{"compound": "CsPo", "space_group": "Pbam, orthorhombic", "system": "ε_biax = +1% in the (001) plane", "method": "optB88-vdW", "hole mass (harmonic mean over directions) [m_e]": 0.606}
{"compound": "In2Al4As5Sb", "space_group": "P3m1, trigonal", "system": "ε_biax = -0.5% in the (0001) plane", "method": "r2SCAN", "hole mass (harmonic mean over directions) [m_e]": 0.267, "energy relative to the unstrained cell [meV/atom]": 0.603, "mean in-plane stress, positive in tension [GPa]": -0.741}
{"compound": "C2H2BClF3N", "space_group": "P-1, triclinic", "method": "HSE06+D3(BJ)", "remark": "doubtful", "hole mass (harmonic mean over directions) [m_e]": 7.233}
{"compound": "C2H6Hg2O6S2", "space_group": "C2/c", "system": "at 4.5 GPa", "method": "LDA", "remark": "doubtful", "hole mass (harmonic mean over directions) [m_e]": 1.309}
{"compound": "BaGa2Al2O7", "space_group": "R32, rhombohedral", "method": "HSE06", "remark": "doubtful", "hole mass (harmonic mean over directions) [m_e]": 5.598}
{"compound": "Na2Li4UO6", "space_group": "P-3m1", "method": "r2SCAN", "hole mass (harmonic mean over directions) [m_e]": 3.197}
{"compound": "tetragonal scheelite BiVO4", "space_group": "I41/a", "method": "r2SCAN+SOC", "hole mass (harmonic mean over directions) [m_e]": 1.166}
{"compound": "PbBi2S4", "space_group": "R-3m", "method": "vdW-DF-C09", "hole mass (harmonic mean over directions) [m_e]": 0.212}
{"compound": "Li2CdSiS2Te2", "space_group": "C2, monoclinic", "method": "WC", "hole mass (harmonic mean over directions) [m_e]": 1.132}
{"compound": "C6H5ClN2", "space_group": "P-1", "method": "rVV10", "remark": "doubtful", "hole mass (harmonic mean over directions) [m_e]": 3.768}
{"compound": "beta-cesium lead tribromide", "method": "LDA", "hole mass (harmonic mean over directions) [m_e]": 0.229, "expt.": "CsPbBr3 (Pnma): hole mass 0.26 m_e (angle-resolved photoelectron spectroscopy)"}
{"compound": "Ba2Cu2Cd2Te5", "space_group": "P1, triclinic", "method": "r2SCAN", "hole mass (harmonic mean over directions) [m_e]": 0.417}
{"compound": "Ba2SrSn2O7", "space_group": "I4/mmm, tetragonal", "system": "pressure: 15 GPa", "method": "PBEsol", "remark": "doubtful", "hole mass (harmonic mean over directions) [m_e]": 2.084}
{"compound": "CdMgS2", "space_group": "I-42d, tetragonal", "method": "PBEsol", "remark": "doubtful: two programs disagree under PBEsol", "hole mass (harmonic mean over directions) [m_e]": 0.501}
{"compound": "NaAs3O4I2", "space_group": "Amm2, orthorhombic", "method": "r2SCAN", "hole mass (harmonic mean over directions) [m_e]": 0.576}
{"compound": "silicon carbide", "space_group": "P3m1, trigonal", "system": "uniaxial strain ∥ [1-100]: -2%", "method": "PBEsol+D3(BJ)", "hole mass (harmonic mean over directions) [m_e]": 0.634, "expt.": "SiC (6H, P63mc): hole mass 1 m_e (p-type, Hall measurements)"}